Benchmark for C12H26Br2N2O2 (P-1)

### Volume
| source | value | notes |
|---|---|---|
| r2SCAN+rVV10 | 8.62 Å³/atom | calculated |
| lab | 9.04 Å³/atom | 173 K, diffraction |